Computed values

| compound | space group | case | functional | result | experiment |
|---|---|---|---|---|---|
| vacancy-ordered double perovskite Cs2SnCl6 | - | at 1.5 GPa | GLLB-SC | electron effective mass 0.55 electron masses | - |
| PtRu3 | Pmmm | - | PET-MAD-S 1.6 (machine-learned potential) | formation energy 0.06 eV per atom | - |
| ZB InP | - | - | GFN1-xTB (tight binding) | volume 26.7 Å³ per atom | volume = 25.27 Å³/atom (diffraction) |
| zinc-blende BeS | F-43m | +1.5% [111] uniaxial strain | PBEsol on HSE06 bands with spin–orbit coupling | electron mobility at 300 K (mean over directions) 531.0 cm²/(V s); electron mobility at 300 K (along the stress) 539.8 cm²/(V s); electron mobility at 300 K (across the stress, on average) 526.6 cm²/(V s); hole mobility at 300 K (mean over directions) 173.1 cm²/(V s); hole mobility at 300 K (along the stress) 80.48 cm²/(V s); hole mobility at 300 K (across the stress, on average) 219.5 cm²/(V s) | - |
| antifluorite Na2O | - | at 7.5 GPa | PBEsol | bulk modulus 80 GPa | Na2O (Fm-3m) at ambient pressure: bulk modulus = 55.6 GPa (synchrotron powder X-ray diffraction in a diamond anvil cell) |
| beta-cristobalite-type GeO2 | I-42d | - | PBEsol | bulk modulus 27 GPa | GeO2 (rutile, P42/mnm): bulk modulus = 258 GPa (K' assumed 7) |
| antifluorite Li2Se | - | +1.5% (001) biaxial strain | PBEsol | volume 17.9 Å³ per atom | unstrained Li2Se (Fm-3m): volume = 18.05 Å³/atom (diffraction) |
| diamond (C) | - | +0.8% (001) biaxial strain | r2SCAN | volume 5.7 Å³ per atom | unstrained C (Fd-3m): volume = 5.67 Å³/atom (diffraction) |
| Y2ScInN4 | R-3m | - | PET-OMAD-S (machine-learned potential) | elastic constant C44 88.37 GPa; Poisson's ratio (Hill average) 0.248; longitudinal speed of sound in a polycrystal 6.953 km/s; transverse speed of sound in a polycrystal 4.023 km/s; elastic Debye temperature 564.9 K | - |
| AlH3 | R-3c | at 20 GPa | PBEsol | lattice constant a 3.907 Å; lattice constant c 11.03 Å; density 2.051 g/cm³; mean distance to the nearest neighbour 1.664 Å; shortest distance from H to its first shell of neighbours 1.664 Å; longest distance from H to its first shell of neighbours 1.664 Å | AlH3 (R-3c) at ambient pressure: a = 4.449, c = 11.804 Å (powder), density = 1.48 g/cm³ |
| MgBe2N2 | P-3m1 | - | PBEsol | volume 7.6 Å³ per atom | volume = 7.70 Å³/atom (diffraction) |
| antifluorite K2Te | - | +2% [001] uniaxial strain | r2SCAN | density 2.471 g/cm³; mean distance to the nearest neighbour 3.555 Å; shortest distance from K to its first shell of neighbours 3.555 Å; longest distance from K to its first shell of neighbours 3.555 Å; mean transverse strain -0.559 % | unstrained K2Te (fluorite, Fm-3m): density = 2.52 g/cm³ (pycnometric) |
| InAlP2 | P3m1 | -1.5% (0001) biaxial strain | PBEsol | volume 22.3 Å³ per atom | - |
| Zn2STe | P3m1 | - | PBEsol | bulk modulus 61 GPa | - |
| Nb2ZrC3 | P-3m1 | in the unit cell of Hf2ZrC3 | PBEsol | resistivity times mean free path, ρλ (along c) 12.61 10⁻¹⁶ Ω m² | - |
| BN | Fmm2 | - | rev-vdW-DF2 | density 2.286 g/cm³; mean distance to the nearest neighbour 1.450 Å; lattice constant a 2.514 Å; lattice constant b 6.597 Å; lattice constant c 4.348 Å; shortest distance from B to another atom 1.450 Å | BN (zincblende, F-43m): density = 3.45 g/cm³ (298 K) |